Compound; Space group; System; Functional; Remark; Result; experiment
CGeO4; I-4; -; vdW-DF2; -; lowest zone-centre optic mode frequency (negative when imaginary) 192.5 1/cm; -
Fe3PdPt2; P4/mmm; spins parallel; DFT (PBEsol); -; average volume per atom 13 Å^3/atom; -
AlCo3W2; P4/mmm; -; PET-OMat-S (machine-learned potential); -; "elastic constant C44 164.4 GPa; Poisson's ratio (Voigt–Reuss–Hill average) 0.274; polycrystalline P-wave velocity 5.662 km s⁻¹; transverse elastic wave velocity in the polycrystal 3.159 km s⁻¹; elastic-constant Debye temperature T_D 449.8 K"; -
MgHgGe2P4; I-4; +2.4% uniaxial strain along [001]; SevenNet-0+D3(BJ) (machine-learned potential); -; "strain energy 1.252 meV/atom; uniaxial stress (+ tensile, − compressive) 0.781 GPa"; -
HgMg3S3Se; Amm2; on the lattice of Cd3HgS3Se; HSE12s; -; calculated VBM–CBM gap 2.4 eV; -
NiRhTe; F-43m; -; SevenNet-l3i5 (machine-learned potential); -; formation enthalpy 0.0 eV per atom; -
Pd5Ti3; P4/mmm; +1.2% uniaxial strain along [100]; hybrid DFT (HSE06); -; "electronic DOS in a window of about ±0.2 eV centered on the Fermi energy 0.467 states/eV per atom; strain energy 0.363 meV/atom; uniaxial stress (+ tensile, − compressive) 0.577 GPa"; -
hexagonal Ni3Sn; -; -1% uniaxial strain along [0001]; DFT (r2SCAN); -; "strain energy 1.070 meV/atom; uniaxial stress (+ tensile, − compressive) -2.652 GPa"; -
PoSZr; Pnma; +3% uniaxial strain along [100]; r2SCAN+rVV10; -; average volume per atom 29 Å^3/atom; -
Se4SnTe2W2; P3m1; -; r2SCAN+rVV10; -; "crystallographic density D_x 8.148 g/cc; mean distance to the closest neighbouring atom 2.778 Å; lattice parameter a 3.329 Å; length of lattice vector c 22.46 Å; average Sn-site bond length (6 nearest neighbors) 3.262 Å"; -
C8H24Ga2N2; P21/c; -; HSE06+D3; -; calculated direct gap E_g,dir 6.472 eV; -
C2Eu; C2/c; -; AM05+U; -; calculated VBM–CBM gap 0.0 eV; -
Cu3Li; Pm-3m; -; DFT (LDA); -; "Poisson's ratio (Voigt–Reuss–Hill average) 0.348; polycrystalline P-wave velocity 5.111 km s⁻¹; transverse elastic wave velocity in the polycrystal 2.468 km s⁻¹; elastic-constant Debye temperature T_D 374.2 K"; -
4H-Ge; P63/mmc; +1% uniaxial strain along [0001]; LAK; -; "strain energy 1.155 meV/atom; uniaxial stress (+ tensile, − compressive) 1.501 GPa"; -
CuGaMn2; P4/mmm; -; MS-B86bl; -; magnetization M 1.5 Bohr magnetons per atom; -
LiO2Ta; P63/mmc; -; MACE-MPA-0 (machine-learned potential); -; average volume per atom 10 Å^3/atom; -
vacancy-ordered double perovskite Br6Rb2Se; Fm-3m; +2.4% uniaxial strain along [111]; DFT (PBEsol); -; calculated direct gap E_g,dir 1.926 eV; -
Ba6O15Pt5; R32; -; SevenNet-0 (machine-learned potential); -; "elastic constant C44 18.81 GPa; Poisson's ratio (Voigt–Reuss–Hill average) 0.346; polycrystalline P-wave velocity 3.809 km s⁻¹; transverse elastic wave velocity in the polycrystal 1.848 km s⁻¹; elastic-constant Debye temperature T_D 244.2 K"; -
thortveitite (Sc2Si2O7); C2/m; at 10 GPa; rSCAN; -; average volume per atom 11 Å^3/atom; Sc2Si2O7 (C2/m) at ambient pressure: volume 11.47 Å³/atom (diffraction)
LiOPV; Pmma; -; DFT (PBEsol); -; calculated VBM–CBM gap 0.0 eV; -
IrMoRu5W; C2; -; hybrid DFT (HSE06); doubtful: it includes the strain energy of another functional's geometry; formation enthalpy -0.2 eV per atom; -
B19 MoRh; -; +2.4% uniaxial strain along [100], other dimensions held; DFT (PBEsol); -; "electronic DOS in a window of about ±0.2 eV centered on the Fermi energy 0.789 states/eV per atom; mean Fermi speed 5.126 10⁵ m/s; strain energy 13.42 meV/atom; uniaxial stress (+ tensile, − compressive) 12.27 GPa"; -
Hg7S3Te4; R3m; -; DFT (r2SCAN); -; average volume per atom 31 Å^3/atom; -
Ag3Cd; Pm-3m; -; hybrid DFT (HSE06); doubtful: it includes the strain energy of another functional's geometry; formation enthalpy -0.1 eV per atom; -
CSiSn3; Cm; -; DFT (PBEsol); -; average volume per atom 23 Å^3/atom; -
BrClGa2Te2; P-1; P-1 order with 100% unlike pairs; PET-OMat-S (machine-learned potential); doubtful: it includes the strain energy of another functional's geometry; energy relative to the ordered Cm structure -0.293 meV/atom; -
B5PAs2Sb2; Imm2; -; mBEEF; -; calculated direct gap E_g,dir 0.703 eV; -
Cs2PtF6; P-3m1; -; DFT (PBEsol); doubtful; harmonic average of the effective mass of holes over crystal directions 7.258 mₑ; -
CEr2F2; P-3m1; -; SevenNet-0 (machine-learned potential); doubtful: it relaxed to a cell whose proportions differ from the given one's by over 8%; formation enthalpy -2.5 eV per atom; -
ordered Sn0.5Si1.5O3; R3; -; DFT (LDA); -; harmonic average of the effective mass of holes over crystal directions 0.481 mₑ; -
AuAl; P21/m; +1% uniaxial strain along [001]; DFT (PBEsol); -; average volume per atom 17 Å^3/atom; -
SnTi6Zn; P4/mmm; -3% uniaxial strain along [001]; DFT (PBEsol); -; calculated VBM–CBM gap 0.0 eV; -